DFT results

Within DFT-r2SCAN, RuNb (P4/mmm) is found to have an average volume per atom of 15.8 Å3/atom. In experiments on it, the volume is 15.21 Å³/atom (diffraction).

Within DFT-r2SCAN, RhCoCa3O6 (R-3c) is found to have an elongation of the equilibrium crystal shape of 1.11, an equilibrium morphology flatness of 1, a relative area of the most exposed facet family in the Wulff construction of 41 %, a mean surface energy of the equilibrium morphology of 1.11 J m⁻², an E_f of a 5 nm nanoparticle of -2.161 eV/atom and an equilibrium morphology sphericity of 0.95.

Mg4HgS5 (R3m) was studied in DFT-HSE06, where its calculated smallest direct gap equals 2.28 eV, its mass density equals 3.26 g cm⁻³ and its ΔE vs. competing phases equals 23 meV atom⁻¹.

Within DFT-r2SCAN, a (10-12)-oriented surface of Fe8MnHf3 (P3m1) is found to have a surface formation energy of 2.55 J m⁻².

Within DFT-r2SCAN, GGG (gadolinium gallium garnet) (remark: the magnetic order is undecided) is found to have a net magnetization of 0.00 μB/atom.

NbLi7O6 (P1) was studied in DFT-HSE06, where its calculated band-gap energy equals 5.43 eV.

TiSmO3 (Pnma) was studied in DFT-HSE06, where its formation energy per atom equals -3.39 eV/atom.

Within DFT-r2SCAN, CoMn5 (Cmmm) (face: (1 3 1)) is found to have a γ_(131) for the most stable termination of 1.75 J m⁻².

Within DFT-r2SCAN, YZrN2 (R-3m) is found to have a surface energy for the energetically favored orientation and termination of 1.37 J m⁻² and a work function ϕ of the energetically favoured termination of the easiest-to-form crystal face of 1.75 eV.

Within DFT-HSE06, Mo17CoN36 (R3m) is found to have a calculated band-gap energy of 0.00 eV.

Within the study of adsorption in HSE06 (starting from r2SCAN's structures), the (100) surface of La6P2Se3S (C2/m) is found to have a HSE06 ΔE_ads(H) of 0.01 eV.

Within DFT-r2SCAN, AlGe (Pnnm) is found to have an average volume per atom of 21.4 Å3/atom.

Within r2SCAN for the defects, against the other code's G0W0 band edges, Ba7W4O19 (C2/m) is found to have a p-type Fermi-level pinning energy relative to the G₀W₀ valence band maximum of 1.68 eV and a depth of the n-type pinning level below the G₀W₀ quasiparticle CBM of 0.21 eV.

Cu20O40NAs7 (P1) was studied in r2SCAN+U, where its mass density equals 5.24 g cm⁻³ and its ΔE vs. competing phases equals 47 meV atom⁻¹.

Within r2SCAN+U, Mn3Li2F8 (P4_332) (remark: the magnetic order is undecided) is found to have a maximum on-site magnetic moment of 4.21 μB, a spontaneous magnetization of 1.10 T and a magnetic energy difference ΔE = E_other − EFM (lowest-energy other order) of 0.0 meV per magnetic atom.

Within G0W0 with spin-orbit coupling, ordered Ga0.75Al0.25N (Pmn2_1) is found to have a calculated band-gap energy of 4.19 eV. Experimentally, Ga0.75Al0.25N (alloy, amorphous) has an optical gap of 4.1 eV (film, from transmission cutoff near 300 nm, UV-visible transmission).